DFT results

PET-OMAD-S (machine-learned potential) gives Mg₄HfN₄ in P-43m a bulk elastic modulus of 133 GPa.

DFT (PBEsol) predicts that ordered Sc₀.₅In₀.₅N in P4/mmm (+3.6% [110] uniaxial strain, lateral dimensions fixed) (remark: without LO-TO splitting) has an ω_max(Γ) of 500 cm-1.

DFT (PBEsol) gives LaFeAl2O6 in P4/mmm a maximum local spin moment of 3.866 μB.

When AlSb (F-43m) is measured, the highest zone-centre phonon is 319 cm⁻¹ (infrared reststrahlen reflectivity). WC predicts that wurtzite AlSb in P63mc (remark: without LO-TO splitting) has an ω_max(Γ) of 322 cm-1.

DFT (PBE) gives hexagonal delafossite YCuO₂ (at 6 gigapascals) (remark: doubtful) an electron effective mass of 0.74 m_e.

PBE+D3(BJ) predicts that wurtzite GaAs in P63mc (-2.4% biaxial strain in the (0001) plane) has an energy relative to the unstrained structure of 14.31 meV/atom and a half-trace of the in-plane stress tensor (compression negative) of -4.285 GPa.

HSEsol gives ordered AlP₀.₆As₀.₄ in R3m (keeping the Ga₅P₃As₂ lattice) a computed smallest valence-to-conduction band gap at the same k-point of 2.980 eV.

DFT-LDA gives B1 cesium bromide a V/N of 43.5 A^3/atom.

DFT (PBEsol) predicts that TiVO₄ in Pc ([001]–[010] shear strain: +1.12%) has a computed band gap E_g of 0.00 eV.

r2SCAN+rVV10 gives ordered CdSe₀.₅Te₀.₅ in Pmmn a DOS near E_F (about ±0.2 eV) of 0.218 states/eV per atom.

DFT-LDA gives BaCu₃O₄ in Cmmm (biaxially strained by +3% in the (001) plane, cell otherwise fixed) a mean nearest-neighbour distance of 2.038 angstrom, a d_min(O–first shell) of 1.915 angstrom and a maximum first-shell bond length around oxygen of 1.990 angstrom.

DFT (PBEsol) gives ordered Sb₀.₅P₀.₅AsGa in Imm2 a heat of formation of 0.01 eV per atom.

DFT (PBEsol) gives Li₂NbSe₂ in P-4m2 (ordered P-4m2 structure with 100% unlike-atom pairs) a computed band gap E_g of 0.00 eV.

DFT (PBE) predicts that WAs in P6₃mc has a V/N of 17.4 A^3/atom.

DFT (PBEsol) predicts that Bi₂CuSn in Pm (keeping the In₂CuSn lattice) has a DOS near E_F (about ±0.2 eV) of 0.513 states/eV per atom.

PBE+D3(BJ) predicts that K₃TeF in Pm-3m has a V/N of 28.7 A^3/atom.

DFT (PBEsol) predicts that MgNiZn in Imma has a maximum first-shell bond length around zinc of 2.456 angstrom.

rev-vdW-DF2 gives a sheet of ordered Sn₀.₅Ge₀.₅Se (strained +4.5% along both in-plane axes) an electron affinity of 4.08 eV.

SevenNet-l3i5 (machine-learned potential) gives Mg₃Zn₄O₇ in R3m (ordered R3m structure with 29% unlike-atom pairs) a heat of formation of -1.94 eV per atom.

PET-OMat-S (machine-learned potential) predicts that NbMoO₅ in Amm2 (under biaxial strain of +2.4% in the (001) plane) has an energy relative to the unstrained structure of 18.84 meV/atom and a half-trace of the in-plane stress tensor (compression negative) of 8.665 GPa.

DFT (PBE) gives MnFe₄Ni₁₁ in Cm (biaxially strained by +2.4% in the (010) plane, cell otherwise fixed) a DOS near E_F (about ±0.4 eV) of 1.014 states/eV per atom, a spin polarisation of the electronic states near the Fermi level of -52.59 %, a maximum local spin moment of 3.216 μB, an energy relative to the unstrained structure of 15.09 meV/atom and a half-trace of the in-plane stress tensor (compression negative) of 8.315 GPa.

DFT-LDA predicts that a sheet of Ta2SiS2 has a DOS near E_F (about ±0.2 eV) of 0.359 states/eV per atom.

PBE+D3(BJ) gives orthorhombic La-123 (+3% [001] uniaxial strain, lateral dimensions fixed) a computed band gap E_g of 0.00 eV.

PBE+U gives europium(II) hydride in Fm-3m (remark: doubtful) a DOS near E_F (about ±0.2 eV) of 0.092 states/eV per atom and a spin polarisation of the electronic states near the Fermi level of 97.19 %.

PBE+D3(BJ) gives CdI2-type hafnium disulfide (under biaxial strain of +2% in the (0001) plane) a strain along the (0001) plane normal of -0.807 %.

DFT (PBEsol) predicts that Pt₃PdGeSi₃ in Pm (at 16 gigapascals) has a computed band gap E_g of 0.00 eV.

DFT (PBEsol) gives ordered Co₂Hf₀.₅Zr₀.₅Si₂ in C2/m (uniaxially strained by +2% along [100]) a maximum first-shell bond length around cobalt of 2.236 angstrom and an average strain perpendicular to the loading direction of -0.520 %.

DFT (PBEsol) predicts that ordered SnS₀.₅Te₀.₅ in P4/mmm (at 2 gigapascals) (remark: without LO-TO splitting) has an ω_max(Γ) of 128 cm-1.

HSE06@PBE predicts that ordered ZnSn₀.₅Si₀.₅O₃ in R3 (under biaxial strain of +3% in the (11-20) plane) has a computed smallest valence-to-conduction band gap at the same k-point of 3.534 eV.

AM05 predicts that spinel LiTi₂O₄ (under biaxial strain of +0.75% in the (001) plane) has a DOS near E_F (about ±0.4 eV) of 0.333 states/eV per atom.

DFT (PBEsol) gives GaScO3 in R3m a V/N of 11.6 A^3/atom.

PET-OMat-S (machine-learned potential) gives TiNiSi2 in P4/mmm (+3% biaxial strain in the (001) plane, other dimensions held) a softest optical mode frequency at q = 0 (negative if unstable) of 40.83 cm-1.